DFT results

HSE06+D3(BJ) run on triclinic C₅H₇N₁₁O₆ (space group No. 2), at 2 GPa finished: mean atomic volume = 9.1 Å^3/atom [observed: C5H7N11O6 (P-1) at ambient pressure: volume = 9.97 Å³/atom (150 K, diffraction)]
r2SCAN-L run on cinnabar-type mercuric oxide, -1.5% biaxial strain in the (10-10) plane finished: calculated lowest direct bandgap = 1.596 eV
WC run on monoclinic CoPt₃GeSi₃ (space group No. 6), -2.4% biaxial strain in the (010) plane, other dimensions held finished: average DOS within approximately ±0.2 eV of the Fermi level = 0.263 states/eV per atom
r²SCAN run on USb2 (space group P4/nmm) (remark: doubtful: the cells may be in different spin or electronic states, so their differences needn't come from the stated change) finished: reflectance R at λ = 589 nm = 49.89 %, RI at 589 nm = 3.457, imaginary refractive index (589 nm) = 2.780, RI at 193 nm = 1.554, imaginary refractive index (193 nm) = 2.766
PET-OMAD-S (machine-learned potential) run on cubic LiAu₂Al (space group No. 225) finished: mean atomic volume = 14.9 Å^3/atom
PBEsol+DMFT run on tetragonal dicalcium manganate (space group No. 139) (remark: not the ground state) finished: largest screened d-shell local moment in the paramagnetic phase = 2.887 μB, max. instantaneous d moment = 3.097 μB
GW (G0W0@PBEsol) run on orthorhombic magnesium orthotitanate (space group No. 74) finished: calculated band-gap energy = 6.46 eV
HSE06 run on monoclinic BaCa₅O₆ (space group No. 12) finished: calculated band-gap energy = 4.82 eV
SG4 run on Pt5CuSi (space group P4/mmm), on the lattice of Pt5AgSi finished: elastic stiffness constant C33 = 257.9 GPa, elastic stiffness constant C44 = 75.23 GPa, Poisson's ratio (Voigt–Reuss–Hill average) = 0.342, longitudinal wave speed cL in a polycrystal = 4.201 km/s, transverse acoustic velocity vT in polycrystalline form = 2.058 km/s, Debye characteristic temperature from elastic data = 277.2 K
PBEsol run on NpN2 (space group Fm-3m) finished: average DOS within approximately ±0.2 eV of the Fermi level = 1.167 states/eV per atom, avg. Fermi velocity vF = 1.199 10⁵ m/s, electron spin polarization in an energy window around EF = 96.40 %, Voigt–Reuss–Hill shear modulus = 106.3 GPa, E_VRH = 281.2 GPa, elastic stiffness constant C11 = 503.2 GPa
r²SCAN run on trigonal Ba₃HfMn₂O₉ (space group No. 164) finished: lattice parameter along the a axis = 5.626 Å, c-axis lattice parameter = 6.905 Å, mass density = 7.407 g/cm³, average distance from each atom to its closest neighbor = 2.112 Å, shortest bond length from Ba to its first coordination sphere = 2.757 Å, distance from barium to the furthest atom in its first coordination sphere = 2.888 Å
OFR2 run on tetragonal Mo₃Cr₂ (space group No. 123), +2.4% uniaxial strain along [001] finished: mean atomic volume = 13.9 Å^3/atom
SevenNet-0 (machine-learned potential) run on D019 Fe₃Ge, -1.2% biaxial strain in the (0001) plane finished: mean atomic volume = 11.8 Å^3/atom [observed: unstrained Fe3Ge (P63/mmc): volume = 12.21 Å³/atom (diffraction)]
PBEsol run on hexagonal TmZnSn (space group No. 194), on the lattice of TmZnAl finished: average distance from each atom to its closest neighbor = 2.759 Å, avg. NN distance at the Sn site (3 neighbors) = 2.589 Å
PBEsol run on rhombohedral Cr₃GaHfSe₈ (space group No. 160), spins parallel finished: lattice parameter along the a axis = 7.356 Å, c-axis lattice parameter = 17.92 Å, mass density = 6.145 g/cm³, average distance from each atom to its closest neighbor = 2.463 Å
OFR2 run on hexagonal Cu₃Sn (space group No. 194), +2.4% biaxial strain in the (11-20) plane finished: average DOS within approximately ±0.2 eV of the Fermi level = 0.284 states/eV per atom, E(ε) − E(0) = 7.705 meV atom⁻¹, direction-averaged in-plane stress σip (positive for tension) = 3.430 GPa
r²SCAN run on trigonal MgAl₂SnO₆ (space group No. 164) finished: mean atomic volume = 11.3 Å^3/atom
r²SCAN run on orthorhombic BaCuSn₂ (space group No. 63) finished: B0 = 51 GPa
LDA run on cubic Zr₃Rh (space group No. 223) finished: average DOS within approximately ±0.2 eV of the Fermi level = 1.186 states/eV per atom
HSE06 run on tetragonal Ga₅Al₂Sb₇ (space group No. 119), +2.4% uniaxial strain along [001], other dimensions held finished: calculated band-gap energy = 0.90 eV
PBEsol run on hexagonal Mg₃Ni₂PdGa₃ (space group No. 174), +2% uniaxial strain along [11-20], other dimensions held (remark: doubtful) finished: E(ε) − E(0) = 2.815 meV atom⁻¹
vdW-DF-cx run on cubic RhPt₃ (space group No. 221), +1.2% biaxial strain in the (001) plane finished: average DOS within approximately ±0.2 eV of the Fermi level = 1.814 states/eV per atom, avg. Fermi velocity vF = 3.420 10⁵ m/s, E(ε) − E(0) = 3.888 meV atom⁻¹, direction-averaged in-plane stress σip (positive for tension) = 3.480 GPa
r²SCAN run on orthorhombic LaBiIn₂O₆ (space group No. 31) finished: threshold energy for strong absorption (10 per micrometer) = 3.839 eV, reflectance R at λ = 589 nm = 16.27 %, RI at 589 nm = 2.352, imaginary refractive index (589 nm) = 0.000, RI at 193 nm = 2.254, imaginary refractive index (193 nm) = 1.391
MACE-MPA-0 (machine-learned potential) run on hexagonal Ta₆FeBi₂ (space group No. 189), on the lattice of Ta6FeSb2 finished: B0 = 238 GPa